Computed values

Crystal  Space group  expt.  Method  Remark  Result
Sr3Ca3Hg4  Amm2  -  PET-OMAD-S (machine-learned potential)  -  G_H 10.70 GPa; VRH Young's modulus 28.44 GPa
GeHfSi3TiZr2  Pm  -  PET-OMAD-S (machine-learned potential)  -  G_H 85.72 GPa; VRH Young's modulus 212.5 GPa; highest zone-center phonon frequency of the computed cell 406.2 cm⁻¹; ΔE_mix vs. Pm HfTi3Si3Ge and Pm HfZr3Si3Ge 13.87 meV atom⁻¹; Poisson's ratio ν_H in the Hill approximation 0.239; longitudinal sound speed in the polycrystalline material 5.974 km s⁻¹
half-Heusler LiZnAs  F-43m  -  DFT (PBE)  -  G_H 40.20 GPa; VRH Young's modulus 96.95 GPa; C11 101.7 GPa; C12 31.53 GPa; C44 44.02 GPa; Poisson's ratio ν_H in the Hill approximation 0.206
Ag2PdSn  Pmmn  -  PET-OMAD-S (machine-learned potential)  -  G_H 31.65 GPa; VRH Young's modulus 87.06 GPa; Poisson's ratio ν_H in the Hill approximation 0.375; longitudinal sound speed in the polycrystalline material 3.850 km s⁻¹; v_t (polycrystal) 1.721 km s⁻¹; Debye temperature (elastic) 224.3 K
AlBInN3  Cm  -  MACE-MPA-0 (machine-learned potential)  -  G_H 58.18 GPa; VRH Young's modulus 153.9 GPa
C2InMgMn6  Fm-3m  -  PET-OMat-S (machine-learned potential)  -  G_H 64.55 GPa; VRH Young's modulus 162.8 GPa; highest zone-center phonon frequency of the computed cell 628.0 cm⁻¹; ΔE_mix vs. Pm-3m Mn3InC and Pm-3m Mn3MgC -5.294 meV atom⁻¹; Poisson's ratio ν_H in the Hill approximation 0.261; longitudinal sound speed in the polycrystalline material 5.399 km s⁻¹
C6NbTa5  Pmmm  -  PET-OMAD-S (machine-learned potential)  -  G_H 151.9 GPa; VRH Young's modulus 390.3 GPa
Co4Fe  C2/m  -  PET-OMat-S (machine-learned potential)  -  G_H 78.40 GPa; VRH Young's modulus 204.4 GPa; Poisson's ratio ν_H in the Hill approximation 0.303; longitudinal sound speed in the polycrystalline material 5.628 km s⁻¹; v_t (polycrystal) 2.990 km s⁻¹; Debye temperature (elastic) 446.7 K
Pd6SeTe5  R32  -  PET-OMat-S (machine-learned potential)  -  G_H 16.81 GPa; VRH Young's modulus 47.56 GPa; highest zone-center phonon frequency of the computed cell 168.3 cm⁻¹; ΔE_mix vs. P63/mmc PdSe and P63/mmc PdTe 3.744 meV atom⁻¹
zincblende GeSi  F-43m  -  GFN1-xTB (tight binding)  -  G_H 39.19 GPa; VRH Young's modulus 100.4 GPa; mixing energy relative to Si and Ge in the Fd-3m structure -50.24 meV atom⁻¹; Poisson's ratio ν_H in the Hill approximation 0.281; longitudinal sound speed in the polycrystalline material 5.965 km s⁻¹; v_t (polycrystal) 3.293 km s⁻¹
In2Na3S6Y  C2/m  -  DFT (PBEsol)  -  G_H 29.36 GPa; VRH Young's modulus 73.63 GPa; highest zone-center phonon frequency of the computed cell 284.8 cm⁻¹; ΔE_mix vs. R-3m NaInS2 and R-3m NaYS2 23.64 meV atom⁻¹; Poisson's ratio ν_H in the Hill approximation 0.254; longitudinal sound speed in the polycrystalline material 4.855 km s⁻¹
AlAs3In4PSb  P1  -  PET-OMAD-S (machine-learned potential)  -  G_H 25.95 GPa; VRH Young's modulus 67.30 GPa; highest zone-center phonon frequency of the computed cell 383.3 cm⁻¹; ΔE_mix vs. I-4 In4AlP4Sb and I-4 In4AlAs4Sb 0.378 meV atom⁻¹
LuMg8Rb2Sb8Y  C2/m  -  SevenNet-l3i5 (machine-learned potential)  -  G_H 17.37 GPa; VRH Young's modulus 45.11 GPa; highest zone-center phonon frequency of the computed cell 237.0 cm⁻¹; ΔE_mix vs. P2/m RbMg4LuSb4 and P2/m RbMg4YSb4 0.015 meV atom⁻¹; Poisson's ratio ν_H in the Hill approximation 0.299; longitudinal sound speed in the polycrystalline material 3.704 km s⁻¹
LiCuIn2Te4  I-4  -  PBE+D3(BJ)  -  G_H 15.70 GPa; VRH Young's modulus 41.46 GPa; ΔE_mix vs. I-42d CuInTe2 and I-42d LiInTe2 3.322 meV atom⁻¹; Poisson's ratio ν_H in the Hill approximation 0.320; longitudinal sound speed in the polycrystalline material 3.312 km s⁻¹; v_t (polycrystal) 1.703 km s⁻¹
CoFe2Ni2  I4/mmm  -  MACE-MPA-0 (machine-learned potential)  -  G_H 52.30 GPa; VRH Young's modulus 141.5 GPa; C11 280.4 GPa; C12 54.96 GPa; C13 139.9 GPa; C33 211.5 GPa
AlGaN6Sr6  P-6  -  PET-OMat-S (machine-learned potential)  -  G_H 35.96 GPa; VRH Young's modulus 89.62 GPa; highest zone-center phonon frequency of the computed cell 658.6 cm⁻¹; ΔE_mix vs. P63/m Sr3GaN3 and P63/m Sr3AlN3 0.105 meV atom⁻¹; Poisson's ratio ν_H in the Hill approximation 0.246; longitudinal sound speed in the polycrystalline material 4.995 km s⁻¹
CaMgCl4  C2/m  -  PBE+D4  -  G_H 12.16 GPa; VRH Young's modulus 30.77 GPa; Poisson's ratio ν_H in the Hill approximation 0.265
CdO8W2Zn  P2  -  PET-OMat-S+D3(BJ) (machine-learned potential)  -  G_H 47.83 GPa; VRH Young's modulus 128.2 GPa
CdHg5Se3S3  Pm  -  SevenNet-0+D3(BJ) (machine-learned potential)  -  G_H 7.39 GPa; VRH Young's modulus 21.16 GPa; highest zone-center phonon frequency of the computed cell 257.9 cm⁻¹; ΔE_mix vs. Pm CdHg5S6 and Pm CdHg5Se6 2.813 meV atom⁻¹
Hf3S5Se  Cm  -  SevenNet-0+D3(BJ) (machine-learned potential)  -  G_H 25.25 GPa; VRH Young's modulus 63.68 GPa; Poisson's ratio ν_H in the Hill approximation 0.261
Sb6SeTe8  Cm  -  PBE+D3(BJ)  -  G_H 24.61 GPa; VRH Young's modulus 61.10 GPa; Poisson's ratio ν_H in the Hill approximation 0.241
PbSi3Ge4  P-43m  -  PET-OMAD-S (machine-learned potential)  -  G_H 30.30 GPa; VRH Young's modulus 78.87 GPa; highest zone-center phonon frequency of the computed cell 371.2 cm⁻¹; ΔE_mix vs. F-43m SiGe and F-43m PbGe 61.10 meV atom⁻¹
B6BaLi2S12Sr  P1  -  PET-OMAD-S (machine-learned potential)  -  G_H 9.52 GPa; VRH Young's modulus 24.98 GPa; highest zone-center phonon frequency of the computed cell 935.3 cm⁻¹; ΔE_mix vs. Cc LiBaB3S6 and Cc LiSrB3S6 0.408 meV atom⁻¹; Poisson's ratio ν_H in the Hill approximation 0.312; longitudinal sound speed in the polycrystalline material 3.759 km s⁻¹
AuCu2AsSe3S  Cm  -  PET-OMat-S (machine-learned potential)  -  G_H 10.31 GPa; VRH Young's modulus 29.25 GPa; highest zone-center phonon frequency of the computed cell 280.2 cm⁻¹; ΔE_mix vs. P-42m AuCu2AsS4 and P-42m AuCu2AsSe4 2.770 meV atom⁻¹
FeNiPt3Y  P-6m2  -  SevenNet-0 (machine-learned potential)  -  G_H 46.09 GPa; VRH Young's modulus 125.3 GPa; C11 210.0 GPa; C12 110.6 GPa; C13 104.4 GPa; C33 289.8 GPa
fcc calcium  Fm-3m  shear modulus = 7.4 GPa (fcc), Young's modulus = 19.61 GPa (sublimed calcium, Martens mirror extensometer), C11 = 22.8 GPa (single crystal), C12 = 16 GPa (single crystal), C44 = 16 GPa, Poisson's ratio = 0.31 (polycrystal, 295 K)  SevenNet-l3i5 (machine-learned potential)  -  G_H 7.19 GPa; VRH Young's modulus 18.64 GPa; C11 20.44 GPa; C12 12.68 GPa; C44 10.85 GPa; Poisson's ratio ν_H in the Hill approximation 0.296
NiPt3Si4  P21/m  -  SevenNet-0 (machine-learned potential)  -  G_H 32.17 GPa; VRH Young's modulus 90.48 GPa; Poisson's ratio ν_H in the Hill approximation 0.406; longitudinal sound speed in the polycrystalline material 4.357 km s⁻¹; v_t (polycrystal) 1.731 km s⁻¹; Debye temperature (elastic) 238.8 K
KNaPt4S3Se3  Cm  -  MACE-MPA-0 (machine-learned potential)  -  G_H 9.87 GPa; VRH Young's modulus 25.74 GPa; highest zone-center phonon frequency of the computed cell 317.4 cm⁻¹; ΔE_mix vs. Cm K2Pt4Se3S3 and Cm Na2Pt4Se3S3 7.464 meV atom⁻¹
HfSSe3Sn  P1  -  MACE-MPA-0 (machine-learned potential)  doubtful: it relaxed to a cell whose proportions differ from the given one's by over 8%  G_H 17.26 GPa; VRH Young's modulus 45.11 GPa; highest zone-center phonon frequency of the computed cell 280.7 cm⁻¹; ΔE_mix vs. Pc HfSnS4 and Pc HfSnSe4 -6.040 meV atom⁻¹; Poisson's ratio ν_H in the Hill approximation 0.307; longitudinal sound speed in the polycrystalline material 3.061 km s⁻¹
Cu4I3Br  P-43m  -  PET-MAD-S 1.6 (machine-learned potential)  -  G_H 14.32 GPa; VRH Young's modulus 39.01 GPa; highest zone-center phonon frequency of the computed cell 158.6 cm⁻¹; ΔE_mix vs. F-43m CuI and F-43m CuBr 5.455 meV atom⁻¹; Poisson's ratio ν_H in the Hill approximation 0.362; longitudinal sound speed in the polycrystalline material 3.410 km s⁻¹
cubic CaTiO3  Pm-3m  CaTiO3 (Pnma): shear modulus = 106 GPa (ultrasonic interferometry)  DFT (r2SCAN)  -  G_H 116.4 GPa; VRH Young's modulus 291.2 GPa; C11 372.4 GPa; C12 105.9 GPa; C44 106.4 GPa
Si2N2O  Cmc21  shear modulus = 100 GPa (ceramic, extrapolated to zero porosity, MgO additive, ultrasonic phase comparison), Young's modulus = 222 GPa (ceramic, hot pressed with 5 wt% MgO, 99% dense), Poisson's ratio = 0.2 (polycrystal, 100% dense, ultrasonic pulse-echo overlap and resonance)  DFT (r2SCAN)  -  G_H 101.9 GPa; VRH Young's modulus 244.5 GPa; Poisson's ratio ν_H in the Hill approximation 0.200; longitudinal sound speed in the polycrystalline material 9.845 km s⁻¹; v_t (polycrystal) 6.029 km s⁻¹; Debye temperature (elastic) 868.7 K